When tetragonal Rb-Mg-In compound Rb2MgIn7 in P-4m2 is calculated with r²SCAN+rVV10, the weighted surface energy of the Wulff shape is 0.62 J/m^2, the area fraction of the dominant facet family in the Wulff shape is 27 %, the flatness of the minimum-surface-energy crystal shape is 1, the elongation of the equilibrium morphology is 1.07, the sphericity (Wulff construction) is 0.96 and the formation energy at a particle size of 5 nm is -0.067 eV/atom.
We ran r²SCAN+rVV10 on the (01-15) surface of Ga2TeSe in R3m (remark: may be polar) and found that its specific surface energy is 0.56 J/m^2.
When monoclinic MgCa3Ba4Na2B6N12 in Cm is calculated with DFT (r2SCAN), the volumetric mass density is 3.78 g/cm³, the energy above the lowest-energy combination of other phases is 31 meV/atom and the cohesive energy per atom is 5.20 eV/atom.
When triclinic lead scandium oxide (Pb3Sc4O12) in P-1 (reaction: release_O2) is calculated with the RPA on a reaction (on r²SCAN's orbitals, with some energies from r²SCAN) (remark: from its rivals and with the correction of another form of a product), the reaction energy for O2 release in the random phase approximation is 0.50 eV per molecule.
When a (010)-oriented surface of triclinic ReNb3AgY11O28 in P1 is calculated with DFT (r2SCAN), the specific surface energy is 1.01 J/m^2.
When a (0001)-oriented surface of rhombohedral scandium hafnium aluminum carbide (Sc15Hf7Al13C28) in R3 is calculated with DFT (r2SCAN) (remark: on the HfAl6 side of (0001), C next to Hf, H to C and Hf), the r²SCAN barrier height E_b for dissociative chemisorption of gaseous CH4 is 0.71 eV, the dissociation barrier of adsorbed CH4 (r2SCAN) is 1.05 eV and the energy of the CH4 dissociation transition state with the r2SCAN functional is 0.71 eV.
When FeO in C2/c is calculated with r²SCAN+U, the formation enthalpy is -1.43 eV/atom. When FeO (Fm-3m) is measured, the formation enthalpy is -272 kJ/mol.
When the neutral point defect V_Ag in cubic praseodymium silver antimonide (Pr3Ag3Sb4) in I-43d is calculated with r²SCAN+rVV10 (remark: 4f moments left out), the ΔM_tot per vacancy is 0.00 μ_B.
When tetragonal copper tantalum niobium sulfide (Cu15TaNb4S20) in P-42m is calculated with DFT (r2SCAN), the volumetric mass density is 4.40 g/cm³, the energy above the lowest-energy combination of other phases is 18 meV/atom and the cohesive energy per atom is 4.47 eV/atom.
We ran DFT (r2SCAN) on monoclinic Nb-Pd-Pt-Au compound Nb3PdPt6Au2 in Cm and found that its incompressibility is 231 GPa.
When rhombohedral WSi2P4 in R3m is calculated with DFT (r2SCAN), the volumetric mass density is 4.52 g/cm³, the energy above the lowest-energy combination of other phases is -20 meV/atom and the cohesive energy per atom is 4.72 eV/atom.
We ran DFT (r2SCAN) on orthorhombic Ta-W-Pd-Au compound Ta2W4PdAu in Pmma and found that its incompressibility is 262 GPa.
When rhombohedral sodium actinium sulfide (NaAcS2) in R-3m is calculated with r²SCAN+rVV10, the smallest splitting between the lowest and next conduction bands near the conduction band minimum is 2.11 eV, the m*_e along the lightest axis is 0.58 mₑ, the heaviest principal electron mass is 0.59 mₑ, the absolute CBM offset between spin channels is 0.00 eV, the CB to CB+1 separation ΔE at the CBM k-point is 2.49 eV and the closest approach in energy of the top valence band to the next lower band around the VBM is 0.08 eV.
When monoclinic SrSnP2O8 in C2/c is calculated with hybrid DFT (HSE06), the formation enthalpy is -2.47 eV/atom.
We ran DFT (r2SCAN) on rhombohedral RuRhIn2Ni4O12 in R3 and found that its incompressibility is 190 GPa.
When triclinic barium ruthenium oxide (Ba2Ru7O18) in P-1 is calculated with hybrid DFT (HSE06), the calculated E_g is 1.14 eV.
When a single arsenic impurity atom in cubic copper aluminum arsenide (Cu24Al7As) in Pm-3m is calculated with DFT (r2SCAN), the solution energy E_sol of the solute is 0.54 eV, the enthalpy of solution of the dopant at saturation is 1.18 eV, the solute misfit volume ΔV is 2.5 Å^3 and the vacancy–solute binding energy E_b is 0.25 eV.
We ran DFT (r2SCAN) on trigonal tantalum palladium carbide (Ta2Pd2C) in P-3m1 (ISPIN = 1) and found that its calculated E_g is 0.00 eV.
We ran r²SCAN+rVV10 on orthorhombic La3AsTe3 in Pnma and found that its volumetric mass density is 6.23 g/cm³, its energy above the lowest-energy combination of other phases is 97 meV/atom and its cohesive energy per atom is 5.10 eV/atom.
When trigonal strontium hafnium nitride (SrHf2N3) in P-3m1 is calculated with DFT (r2SCAN), the formation enthalpy is -1.72 eV/atom.
We ran DFT (r2SCAN) on monoclinic Au4Ge3P5 in Pc and found that its volumetric mass density is 8.16 g/cm³, its energy above the lowest-energy combination of other phases is 16 meV/atom, its cohesive energy per atom is 3.68 eV/atom and its total DOS at the Fermi energy is 0.17 per eV per atom.
When a (21-30)-oriented surface of hexagonal strontium tantalum oxide (SrTa4O11) in P6322 is calculated with DFT (r2SCAN), the specific surface energy is 1.24 J/m^2.
We ran hybrid DFT (HSE06) on hexagonal zinc molybdenum oxide (Zn2Mo3O8) in P63mc and found that its calculated minimum vertical gap between the valence and conduction bands is 2.93 eV and its calculated band gap including spin-orbit coupling is 2.92 eV. In the lab, it shows a smallest direct gap of 1.9 eV (single crystal, photoelectrochemical photocurrent spectrum) and a band gap of 1.9 eV.
When a (010)-oriented surface of triclinic In14HgGe6S28 in P1 is calculated with DFT (r2SCAN), the specific surface energy is 0.31 J/m^2.
When monoclinic V-Ni-Sn compound V5Ni6Sn6 in Cm is calculated with DFT (r2SCAN), the formation enthalpy is -0.13 eV/atom.
When chalcopyrite GaInSb2 is calculated with hybrid DFT (HSE06), the calculated minimum vertical gap between the valence and conduction bands is 0.47 eV and the calculated band gap including spin-orbit coupling is 0.22 eV. In the lab, Ga0.5In0.5Sb (alloy, F-43m) shows a band gap of 0.34 eV.
When the (10-12) surface of NaNbTe2 in P63/mmc is calculated with r²SCAN+rVV10, the specific surface energy is 0.61 J/m^2.
We ran r²SCAN+rVV10 on TlAlHf2O7 in Cmcm and found that its average volume per atom is 10.9 Å³/atom.
When a (30-31)-oriented surface of hexagonal Ta-Pd compound TaPd3 in P63/mmc is calculated with DFT (r2SCAN), the WF is 4.83 eV.
We ran DFT (PBEsol) on trigonal K-Li-Bi compound K3Li5Bi2 in P-3m1 and found that its net spin moment is 0.00 μB/atom.
When orthorhombic indium gallium telluride (InGaTe2) in Pbca is calculated with hybrid DFT (HSE06), the calculated E_g is 1.06 eV.
When a (102)-oriented surface of tetragonal AlZnMgLiS4 in I-4 is calculated with DFT (r2SCAN), the specific surface energy is 0.68 J/m^2.